{"formula": "monoclinic TiSi2O6", "sg": "C2", "case": "+1% biaxial strain in the (100) plane", "xc": "PBEsol", "remark": "without LO-TO splitting", "highest-frequency Γ mode without LO–TO splitting [1/cm]": 1102}
{"formula": "zincblende magnesium sulfide", "xc": "PET-OMat-S (machine-learned potential)", "remark": "without LO-TO splitting", "highest-frequency Γ mode without LO–TO splitting [1/cm]": 322, "lab value": "MgS (Fm-3m): highest zone-centre phonon = 240 cm⁻¹ (infrared spectroscopy)"}
{"formula": "rhombohedral silver bismuth fluoride (AgBiF4)", "sg": "R-3m", "case": "on the lattice of NaBiF4", "xc": "LDA", "remark": "without LO-TO splitting", "highest-frequency Γ mode without LO–TO splitting [1/cm]": 432}
{"formula": "rhombohedral scandium gallium aluminum oxide (ScGa2AlO6)", "sg": "R3", "xc": "PBE", "remark": "without LO-TO splitting", "highest-frequency Γ mode without LO–TO splitting [1/cm]": 656}
{"formula": "hexagonal lithium mercury silicide (LiHgSi12)", "sg": "P6/mmm", "xc": "GFN1-xTB (tight binding)", "remark": "without LO-TO splitting", "highest-frequency Γ mode without LO–TO splitting [1/cm]": 542}
{"formula": "tetragonal niobium phosphide (NbP)", "sg": "I4_1md", "case": "-3% biaxial strain in the (001) plane", "xc": "PBEsol", "remark": "without LO-TO splitting", "highest-frequency Γ mode without LO–TO splitting [1/cm]": 406, "lab value": "unstrained NbP (non-centrosymmetric body-centred tetragonal (NbAs type), I41md): highest zone-centre phonon = 389.2 cm⁻¹ (single crystal, 300 K, polarized micro-Raman)"}
{"formula": "double perovskite barium magnesium tungstate", "sg": "Fm-3m", "xc": "PBE", "remark": "without LO-TO splitting", "highest-frequency Γ mode without LO–TO splitting [1/cm]": 780, "lab value": "highest zone-centre phonon = 812 cm⁻¹ (powder, Raman)"}
{"formula": "tetragonal SnSi4Ge5", "sg": "I-4m2", "xc": "PBE", "remark": "without LO-TO splitting", "highest-frequency Γ mode without LO–TO splitting [1/cm]": 385}